DFT results

PET-OMat-S (machine-learned potential) run on AlGeRu2 (P4/mmm, No. 123) finished: arithmetic mean of the Voigt and Reuss shear moduli = 79.02 GPa, Young's modulus (Voigt–Reuss–Hill average) = 209.7 GPa, elastic modulus C11 = 349.6 GPa, elastic modulus C12 = 132.0 GPa, elastic modulus C13 = 128.3 GPa, elastic modulus C33 = 342.5 GPa
SevenNet-0 (machine-learned potential) run on CrB-type CaSi (Cmcm, No. 63), [100] axis strained uniaxially by -2% finished: atomic volume = 23.5 Å³ per atom; vs measured: unstrained CaSi (Cmcm): volume = 24.22 Å³/atom (diffraction)
r2SCAN+rVV10 run on O3S (P21/c, No. 14), under biaxial strain of +2.25% in the (001) plane finished: atomic volume = 13.1 Å³ per atom; vs measured: unstrained O3S (P21/c): volume = 13.78 Å³/atom (diffraction)
MACE-MPA-0+D3(BJ) (machine-learned potential) run on AlIn2LuSSe5 (P1, No. 1) finished: polycrystalline shear wave velocity = 1.907 km s⁻¹, elastic-constant Debye temperature TD = 222.6 K
DFT (r2SCAN) run on SbCoF6 (R-3) finished: formation energy = -2.24 eV atom⁻¹
HSE12 run on La2Ag4ZnIn3 intermetallic (Amm2, No. 38), +6.75% [100]/[010] shear strain finished: calculated energy band gap = 0.00 eV
DFT (r2SCAN) run on BaNOY (P4/mmm, No. 123) finished: formation energy = -2.03 eV atom⁻¹
DFT (PBEsol) run on Pt7Cu (Fm-3m) finished: lowest ω_opt(Γ) (< 0 if imaginary) = 86.86 cm-1, electron-phonon coupling constant λ = 0.398, mean free path of electrons at 300 K = 7.192 nm